Computed values

tetragonal SrTiO<sub>3</sub> [I4/mcm], In atom occupying a Sr lattice site, 1 in 8 | HSE06 (remark: doubtful: the moment doesn't fit the electron count, so bands are partly filled on this k-mesh) | theoretical maximum bandgap in the neighbourhood of the Fermi energy: 3.538 eV | theoretical electronic gap between occupied and empty levels: 0.000 eV | M<sub>tot</sub> per cell: 0.501 μ_B | largest atomic spin magnetic moment: 0.055 μ_B [experiment: undoped SrTiO3 (perovskite, I4/mcm): band gap 3.26 eV (single crystal, 3 K, optical absorption)]
Cd<sub>3</sub>Zn<sub>2</sub>S<sub>3</sub>Se<sub>2</sub> [Imm2] | DD-r²SCANH | theoretical maximum bandgap in the neighbourhood of the Fermi energy: 2.396 eV | theoretical electronic gap between occupied and empty levels: 2.396 eV
wurtzite CdTe [P6<sub>3</sub>mc] | RS-DDH | theoretical maximum bandgap in the neighbourhood of the Fermi energy: 1.605 eV | theoretical electronic gap between occupied and empty levels: 1.605 eV [experiment: CdTe (wurtzite, P63mc): band gap 1.53 eV (nanostructure, micro-photoluminescence)]
ZrSiO<sub>4</sub> [I4<sub>1</sub>/amd], Cd atom occupying a Si lattice site, 1 in 6 | r2SCAN | theoretical maximum bandgap in the neighbourhood of the Fermi energy: 3.085 eV | theoretical electronic gap between occupied and empty levels: 1.044 eV [experiment: undoped ZrSiO4 (body-centred tetragonal, I41/amd): band gap 6.5 eV (approximate experimental value)]
X1-Lu<sub>2</sub>SiO<sub>5</sub>, Ge atom occupying a Si lattice site, 1 in 4 | CAM-B3LYP | theoretical maximum bandgap in the neighbourhood of the Fermi energy: 9.153 eV | theoretical electronic gap between occupied and empty levels: 9.153 eV [experiment: undoped Lu2SiO5 (C2/c): optical gap 6.6 eV (8 K)]
TiSiO4 [F-43m] | BEEF-vdW | theoretical maximum bandgap in the neighbourhood of the Fermi energy: 3.939 eV | theoretical electronic gap between occupied and empty levels: 3.939 eV
HP2-SiS<sub>2</sub> [P2<sub>1</sub>/c] | DD-RSH-CAM | theoretical maximum bandgap in the neighbourhood of the Fermi energy: 4.743 eV | theoretical electronic gap between occupied and empty levels: 4.743 eV
Cs2ScTlI6 [R-3], Br substituting for I, 1 in 18 | WC | theoretical maximum bandgap in the neighbourhood of the Fermi energy: 2.337 eV | theoretical electronic gap between occupied and empty levels: 2.337 eV
ZrI2Cl [Amm2], S substituting for I (site 2 of 3), 1 in 16 | HSE06+D3(BJ) (remark: doubtful) | theoretical maximum bandgap in the neighbourhood of the Fermi energy: 0.540 eV
Y<sub>2</sub>ScIn<sub>3</sub>Se<sub>6</sub> [C2/m] | r2SCAN | theoretical maximum bandgap in the neighbourhood of the Fermi energy: 0.791 eV | theoretical electronic gap between occupied and empty levels: 0.791 eV
NaH<sub>3</sub>O<sub>2</sub> [Pbca], neutral O vacancy (3-fold site), 48-atom cell | HSE06+D3(BJ) | theoretical maximum bandgap in the neighbourhood of the Fermi energy: 5.790 eV | theoretical electronic gap between occupied and empty levels: 5.790 eV
Li3NbO4 [I-43m] | mTASK | theoretical maximum bandgap in the neighbourhood of the Fermi energy: 5.324 eV | theoretical electronic gap between occupied and empty levels: 5.324 eV
CsVS<sub>2</sub>O<sub>8</sub> [P-3], neutral O vacancy (4-fold site), 36-atom cell | HISS (remark: doubtful) | theoretical maximum bandgap in the neighbourhood of the Fermi energy: 4.563 eV
vysotskite (PdS), Cd atom occupying a Pd lattice site (site 2 of 3), 1 in 16 | PBE0 | theoretical maximum bandgap in the neighbourhood of the Fermi energy: 1.522 eV | theoretical electronic gap between occupied and empty levels: 1.522 eV [experiment: PdS (P42/m): band gap 1.6 eV (approximate, n-type)]
In<sub>3</sub>GaAl<sub>2</sub>As<sub>6</sub> [Pm], Ge atom occupying an Al lattice site (site 2 of 2), 1 in 4 | HSE06 | theoretical maximum bandgap in the neighbourhood of the Fermi energy: 0.409 eV | theoretical electronic gap between occupied and empty levels: 0.000 eV
Cd<sub>3</sub>Hg<sub>2</sub>Zn<sub>2</sub>S<sub>7</sub> [R3m] | DD-RSH-CAM | theoretical maximum bandgap in the neighbourhood of the Fermi energy: 1.587 eV | theoretical electronic gap between occupied and empty levels: 1.587 eV